Formula	Space group	System	Functional	Remark	Result	experimental value
CN	Pnnm	-	r2SCAN	-	theoretical smallest direct gap 4.972 eV	-
triclinic ZnCdSn2P3Sb	P1, No. 1	on the lattice of MgZnSn2P3Sb	HSE06	-	theoretical smallest direct gap 0.948 eV	-
NaLi2AcP2	P-3m1	-	HSE06	-	theoretical smallest direct gap 1.851 eV	-
rhombohedral Li2NaInCl6	R3, No. 146	-	HSE06	-	theoretical smallest direct gap 5.182 eV	-
4H-zinc sulfide	-	+1% uniaxial strain along [0001], other dimensions held	DD-r2SCANH	doubtful: the result may owe much to the strain of another method's geometry	theoretical smallest direct gap 3.670 eV	unstrained ZnS (4H, P63mc): band gap 3.85 eV
tetragonal HgBe4S5	I-4m2, No. 119	-3% uniaxial strain along [110], other dimensions held	PBE0	-	theoretical smallest direct gap 3.837 eV	-
trigonal NaSrInF6	P312, No. 149	at 10 GPa	GLLB-SC	-	theoretical smallest direct gap 10.28 eV	-
trigonal PbSiTeO6	P312, No. 149	on the lattice of PbGeTeO6	DD-PBE0	-	theoretical smallest direct gap 4.324 eV	-
rhombohedral CdAl4As4S	R3m, No. 160	+1% biaxial strain in the (10-10) plane, other dimensions held	HSE06	-	theoretical smallest direct gap 2.244 eV	-
monoclinic Al4O4I3Br	Cm, No. 8	on the lattice of Sc4O4I3Br	HSE06+D3(BJ)	-	theoretical smallest direct gap 2.810 eV	-
orthorhombic Ga3In2As4Sb	Imm2, No. 44	-	HSE12s	-	theoretical smallest direct gap 0.424 eV	-
orthorhombic In3AlAs2Sb2	Fmm2, No. 42	-	r2SCAN	-	theoretical smallest direct gap 0.257 eV	-
rhombohedral CoNbO3	R-3, No. 148	-	r2SCAN	-	theoretical smallest direct gap 0.915 eV	-
scheelite SrWO4	I41/a	-	DD-r2SCANH+SOC	-	theoretical smallest direct gap 7.553 eV	-
stannite-type silver zinc tin sulfide	-	-	HSE06	-	theoretical smallest direct gap 1.401 eV	-
hexagonal CrGe2	P6222, No. 180	-	LDA	-	theoretical smallest direct gap 0.191 eV	-
cubic inverse perovskite Sr3SiO	-	-	HISS+SOC	-	theoretical smallest direct gap 0.417 eV; directionally averaged hole effective mass (harmonic mean) 0.090 m₀	Sr3SiO (Pnma): band gap 0.84 eV (powder, diffuse reflectance)
NiAs-type magnesium selenide	P63/mmc, No. 194	+3% biaxial strain in the (0001) plane, other dimensions held	HSE06	-	theoretical smallest direct gap 2.865 eV	unstrained MgSe (zincblende, F-43m): band gap 4.0 eV
half-Heusler HfPtGe	-	-	r2SCANh	-	theoretical smallest direct gap 2.079 eV	-
Ba2BN2I	R-3m	-	HSE06	-	theoretical smallest direct gap 3.998 eV	-
orthorhombic ordered Mg0.5Hg0.5S	Pmn21, No. 31	-	r2SCAN-L	-	theoretical smallest direct gap 1.728 eV	-
rhombohedral B2Ga2Al3P7	R3m, No. 160	on the lattice of B2Ga2Al3As7	optB88-vdW	-	theoretical smallest direct gap 0.737 eV	-
hexagonal perovskite Ba5Ta4O15	-	+1% biaxial strain in the (0001) plane	HSE06	-	theoretical smallest direct gap 4.489 eV	-
Ba6SeSTe4	C2/m	-	PBE0	-	theoretical smallest direct gap 3.208 eV	-